Computed values

| compound | space group | system | experimental value | functional | remark | result |
|---|---|---|---|---|---|---|
| Zn4Cd2S3Te3 | Cm, monoclinic | - | - | MACE-MPA-0 (machine-learned potential) | - | polycrystalline shear modulus in the Voigt-Reuss-Hill approximation 18.96 GPa; Young's modulus (Voigt–Reuss–Hill average) 49.88 GPa; isotropic Poisson ratio (VRH) 0.316; longitudinal wave velocity of the polycrystalline aggregate 3.750 km/s; vt (polycrystal) 1.946 km/s; θD from elastic constants 217.0 K |
| rhombohedral LaAlO3 | R-3c | - | - | DFT (PBE) | - | polycrystalline shear modulus in the Voigt-Reuss-Hill approximation 91.92 GPa; Young's modulus (Voigt–Reuss–Hill average) 235.8 GPa; energy difference ΔE with respect to the I4/mcm phase -0.59 meV atom⁻¹ |
| MoTiGe | P-62m, hexagonal | - | - | PET-OMat-S (machine-learned potential) | - | polycrystalline shear modulus in the Voigt-Reuss-Hill approximation 63.37 GPa; Young's modulus (Voigt–Reuss–Hill average) 169.0 GPa; elastic stiffness coefficient c11 266.1 GPa; elastic stiffness coefficient c12 152.2 GPa; elastic stiffness coefficient c13 122.7 GPa; elastic stiffness coefficient c33 212.2 GPa |
| Cd3CS | Pmmm, orthorhombic | - | - | SevenNet-l3i5 (machine-learned potential) | - | polycrystalline shear modulus in the Voigt-Reuss-Hill approximation 10.98 GPa; Young's modulus (Voigt–Reuss–Hill average) 30.92 GPa; isotropic Poisson ratio (VRH) 0.407; longitudinal wave velocity of the polycrystalline aggregate 3.436 km/s; vt (polycrystal) 1.359 km/s; θD from elastic constants 165.4 K |
| anatase hafnium oxide | - | - | HfO2 (P21/c): shear modulus = 109.2 GPa (powder, sonic resonance at room temperature); HfO2 (monoclinic, P21/c): Young's modulus = 246 GPa (ceramic, 298 K) | DFT (PBEsol) | - | polycrystalline shear modulus in the Voigt-Reuss-Hill approximation 49.29 GPa; Young's modulus (Voigt–Reuss–Hill average) 136.5 GPa; elastic stiffness coefficient c11 380.2 GPa; elastic stiffness coefficient c12 107.2 GPa; elastic stiffness coefficient c13 148.7 GPa |
| SnMgLi2 | P6_3/mmc, hexagonal | - | - | DFT (PBEsol) | - | polycrystalline shear modulus in the Voigt-Reuss-Hill approximation 23.86 GPa; Young's modulus (Voigt–Reuss–Hill average) 57.46 GPa; elastic stiffness coefficient c11 88.73 GPa; elastic stiffness coefficient c12 31.18 GPa; elastic stiffness coefficient c13 0.33 GPa; elastic stiffness coefficient c33 63.02 GPa |
| ordered Mg1.5Cd0.5NiTe3 | Pm, monoclinic | - | - | SevenNet-l3i5 (machine-learned potential) | - | polycrystalline shear modulus in the Voigt-Reuss-Hill approximation 11.75 GPa; Young's modulus (Voigt–Reuss–Hill average) 31.90 GPa; isotropic Poisson ratio (VRH) 0.357; longitudinal wave velocity of the polycrystalline aggregate 3.279 km/s; vt (polycrystal) 1.544 km/s; θD from elastic constants 166.5 K |
| YSc4In2N7 | R3m | - | - | PET-OMAD-S (machine-learned potential) | - | polycrystalline shear modulus in the Voigt-Reuss-Hill approximation 114.1 GPa; Young's modulus (Voigt–Reuss–Hill average) 284.3 GPa; elastic stiffness coefficient c11 363.2 GPa; elastic stiffness coefficient c12 107.6 GPa; elastic stiffness coefficient c13 95.19 GPa; elastic stiffness coefficient c33 353.8 GPa |
| ordered Sn0.5Si0.5O2 | F-43m, cubic | - | - | DFT (PBE) | - | polycrystalline shear modulus in the Voigt-Reuss-Hill approximation 22.23 GPa; Young's modulus (Voigt–Reuss–Hill average) 62.27 GPa; elastic stiffness coefficient c11 118.8 GPa; elastic stiffness coefficient c12 96.69 GPa; elastic stiffness coefficient c44 35.39 GPa; isotropic Poisson ratio (VRH) 0.400 |
| K2BiSbTe4 | C2/m | on the lattice of Tl2BiSbTe4 | - | PET-MAD-S 1.6 (machine-learned potential) | - | polycrystalline shear modulus in the Voigt-Reuss-Hill approximation 15.93 GPa; Young's modulus (Voigt–Reuss–Hill average) 40.95 GPa; isotropic Poisson ratio (VRH) 0.285; longitudinal wave velocity of the polycrystalline aggregate 3.115 km/s; vt (polycrystal) 1.709 km/s; θD from elastic constants 173.4 K |
| NiCoGeSi | Pm, monoclinic | - | - | PET-OMat-S (machine-learned potential) | - | polycrystalline shear modulus in the Voigt-Reuss-Hill approximation 66.00 GPa; Young's modulus (Voigt–Reuss–Hill average) 174.1 GPa; isotropic Poisson ratio (VRH) 0.319; longitudinal wave velocity of the polycrystalline aggregate 5.899 km/s; vt (polycrystal) 3.041 km/s; θD from elastic constants 434.5 K |
| PbSnSi6 | R3m, rhombohedral | same cell size and shape as SnGeSi6 | - | DFT (PBE) | - | polycrystalline shear modulus in the Voigt-Reuss-Hill approximation 39.72 GPa; Young's modulus (Voigt–Reuss–Hill average) 102.8 GPa; elastic stiffness coefficient c11 145.5 GPa; elastic stiffness coefficient c12 62.19 GPa; elastic stiffness coefficient c13 48.14 GPa; elastic stiffness coefficient c33 144.4 GPa |
| Hf6FeTeS | P-6 | - | - | PET-OMat-S (machine-learned potential) | - | polycrystalline shear modulus in the Voigt-Reuss-Hill approximation 53.33 GPa; Young's modulus (Voigt–Reuss–Hill average) 139.1 GPa; elastic stiffness coefficient c11 169.9 GPa; elastic stiffness coefficient c12 88.48 GPa; elastic stiffness coefficient c13 87.38 GPa; elastic stiffness coefficient c33 199.0 GPa |
| CsPbI2Br perovskite | P4/mmm | - | - | DFT (PBEsol) | - | polycrystalline shear modulus in the Voigt-Reuss-Hill approximation 7.89 GPa; Young's modulus (Voigt–Reuss–Hill average) 20.75 GPa; energy difference ΔE with respect to the Pmmm phase -10.77 meV atom⁻¹ |
| FeCo3 | Pm-3m, cubic | - | - | SevenNet-0 (machine-learned potential) | - | polycrystalline shear modulus in the Voigt-Reuss-Hill approximation 47.16 GPa; Young's modulus (Voigt–Reuss–Hill average) 131.2 GPa; elastic stiffness coefficient c11 223.1 GPa; elastic stiffness coefficient c12 188.2 GPa; elastic stiffness coefficient c44 89.27 GPa; isotropic Poisson ratio (VRH) 0.391 |
| ScBa2SbS6 | Fm-3m, cubic | - | - | PET-OMat-S (machine-learned potential) | - | polycrystalline shear modulus in the Voigt-Reuss-Hill approximation 34.28 GPa; Young's modulus (Voigt–Reuss–Hill average) 85.93 GPa; elastic stiffness coefficient c11 112.6 GPa; elastic stiffness coefficient c12 30.82 GPa; elastic stiffness coefficient c44 30.46 GPa |
| MgHg2Te3 | Imm2, orthorhombic | - | - | PET-OMat-S (machine-learned potential) | - | polycrystalline shear modulus in the Voigt-Reuss-Hill approximation 13.13 GPa; Young's modulus (Voigt–Reuss–Hill average) 34.70 GPa |
| ordered Ca0.5Ba0.5SnO3 | P4/mmm, tetragonal | - | - | SevenNet-l3i5+D3(BJ) (machine-learned potential) | - | polycrystalline shear modulus in the Voigt-Reuss-Hill approximation 84.78 GPa; Young's modulus (Voigt–Reuss–Hill average) 213.7 GPa; elastic stiffness coefficient c11 284.2 GPa; elastic stiffness coefficient c12 86.96 GPa; elastic stiffness coefficient c13 76.49 GPa; elastic stiffness coefficient c33 287.6 GPa |
| Nb2Ti3N5 | R-3m, rhombohedral | - | - | SevenNet-0 (machine-learned potential) | - | polycrystalline shear modulus in the Voigt-Reuss-Hill approximation 96.14 GPa; Young's modulus (Voigt–Reuss–Hill average) 257.7 GPa; elastic stiffness coefficient c11 400.9 GPa; elastic stiffness coefficient c12 180.1 GPa; elastic stiffness coefficient c13 234.3 GPa; elastic stiffness coefficient c33 319.8 GPa |
| Ni2PtCo2 | R3m, rhombohedral | - | - | EAM (force field) | - | polycrystalline shear modulus in the Voigt-Reuss-Hill approximation 60.90 GPa; Young's modulus (Voigt–Reuss–Hill average) 164.1 GPa; elastic stiffness coefficient c11 278.8 GPa; elastic stiffness coefficient c12 140.3 GPa; elastic stiffness coefficient c13 119.9 GPa; elastic stiffness coefficient c33 297.9 GPa |
| Pt2Co4RuPd | P2/m, monoclinic | - | - | MACE-MPA-0 (machine-learned potential) | - | polycrystalline shear modulus in the Voigt-Reuss-Hill approximation 106.7 GPa; Young's modulus (Voigt–Reuss–Hill average) 274.6 GPa |
| PtCuOSe | R3m | - | - | PET-OMat-S (machine-learned potential) | - | polycrystalline shear modulus in the Voigt-Reuss-Hill approximation 36.68 GPa; Young's modulus (Voigt–Reuss–Hill average) 99.74 GPa; elastic stiffness coefficient c11 124.8 GPa; elastic stiffness coefficient c12 86.97 GPa; elastic stiffness coefficient c13 101.6 GPa; elastic stiffness coefficient c33 346.2 GPa |
| ordered In0.4Ga0.4Al0.2N | C222, orthorhombic | - | - | GFN1-xTB (tight binding) | - | polycrystalline shear modulus in the Voigt-Reuss-Hill approximation 40.00 GPa; Young's modulus (Voigt–Reuss–Hill average) 104.5 GPa; highest Γ-point phonon frequency of the simulation cell 498.6 cm-1; energy difference ΔE with respect to the Imm2 ordered configuration -4.762 meV atom⁻¹; isotropic Poisson ratio (VRH) 0.306; Vickers hardness (empirical model) 6.041 GPa |
| CsCl-type GaIr | Pm-3m, cubic | - | - | DFT (PBEsol) | doubtful: differences from other cells or methods may come from unequal k-meshes, smearings or other settings | polycrystalline shear modulus in the Voigt-Reuss-Hill approximation 51.31 GPa; Young's modulus (Voigt–Reuss–Hill average) 144.1 GPa; elastic stiffness coefficient c11 287.3 GPa; elastic stiffness coefficient c12 230.7 GPa; elastic stiffness coefficient c44 76.39 GPa; isotropic Poisson ratio (VRH) 0.404 |